{"compound": "CsHSe", "space_group": "P21/m", "method": "HSE06 hybrid DFT", "electron band mass [m0]": 0.36}
{"compound": "Mo2RhCo", "space_group": "P4/mmm", "method": "r2SCAN meta-GGA", "Debye temperature ΘD from the average sound velocity [K]": 498.7}
{"compound": "Fe6CoNi5", "space_group": "P2/m", "system": "pressure: 3 GPa", "method": "GGA-PBEsol", "net spin moment [μB per atom]": 1.63}
{"compound": "Mg3Cd4Se7", "space_group": "R3m", "method": "PET-MAD-S 1.6 (machine-learned potential)", "enthalpy of formation [eV atom⁻¹]": -1.06}
{"compound": "Ge5SSe2Te2", "space_group": "R-3m", "method": "r2SCAN meta-GGA", "a [Å]": 4.048, "length of lattice vector c [Å]": 49.33, "ρ [g/cm^3]": 5.753, "mean NN distance [Å]": 2.839, "smallest first-neighbour distance of germanium [Å]": 2.755, "longest Ge bond length in the first coordination shell [Å]": 2.945}
{"compound": "Fe2Co5Ni", "space_group": "I4/mmm", "method": "EAM (force field)", "GH [GPa]": 53.71, "VRH Young's modulus [GPa]": 145.0, "elastic tensor component C11 [GPa]": 269.4, "elastic tensor component C12 [GPa]": 66.54, "elastic tensor component C13 [GPa]": 147.5, "elastic tensor component C33 [GPa]": 186.5}
{"compound": "C4N5S3", "space_group": "P-1", "method": "r2SCAN+D3(BJ)", "longest S bond length in the first coordination shell [Å]": 1.725}
{"compound": "wurtzite magnesium telluride", "system": "[11-20] axis strained uniaxially by -3%", "experiment": "unstrained MgTe (P63mc): a = 4.52, c = 7.33 Å (diffraction); unstrained MgTe (β, wurtzite, P63mc): density = 3.81 g/cm³", "method": "HSE06 hybrid DFT", "a [Å]": 4.582, "length of lattice vector c [Å]": 7.490, "ρ [g/cm^3]": 3.787, "mean NN distance [Å]": 2.780, "smallest first-neighbour distance of tellurium [Å]": 2.780, "longest Te bond length in the first coordination shell [Å]": 2.798}
{"compound": "TiCo7", "space_group": "Fm-3m", "system": "(001)-plane biaxial strain: -0.75%", "method": "DFT-LDA", "average DOS within approximately ±0.2 eV of the Fermi level [states/eV per atom]": 1.286, "electron spin polarization in an energy window around EF [%]": -32.53, "max. atomic spin moment ms [μ_B]": 1.295, "strain-induced change in total energy [meV per atom]": 1.160, "average of the two in-plane principal stresses (tension taken as positive) [GPa]": -2.263}
{"compound": "NaAlSi", "space_group": "P4/nmm", "method": "GGA-PBEsol", "average DOS within approximately ±0.2 eV of the Fermi level [states/eV per atom]": 0.145}
{"compound": "trirutile-type MgBi2O6", "system": "[110] axis strained uniaxially by +1.5%", "method": "TM", "volume [Å^3/atom]": 13.0}
{"compound": "Sc2C (discandium carbide)", "space_group": "P-3m1", "system": "pressure: 16 GPa", "method": "HSE06 hybrid DFT", "volume [Å^3/atom]": 15.5}
{"compound": "La2FeIr4Pb3", "space_group": "P-4m2", "method": "mBEEF", "net spin moment [μB per atom]": 0.31}
{"compound": "W2RuPt2Si4", "space_group": "P3m1", "method": "GGA-PBEsol", "remark": "without LO-TO splitting", "highest Γ-point phonon frequency [cm^-1]": 354}
{"compound": "Ti2VSn", "space_group": "Cmcm", "method": "MACE-MPA-0 (machine-learned potential)", "GH [GPa]": 48.36, "VRH Young's modulus [GPa]": 127.1, "ν_VRH": 0.314, "polycrystalline longitudinal sound velocity [km s⁻¹]": 5.229, "polycrystalline shear wave velocity [km s⁻¹]": 2.725, "Debye temperature ΘD from the average sound velocity [K]": 353.6}
{"compound": "MnAlSn", "space_group": "P4/nmm", "system": "spins 90° spiral", "method": "GGA-PBEsol", "calculated E_gap [eV]": 0.00}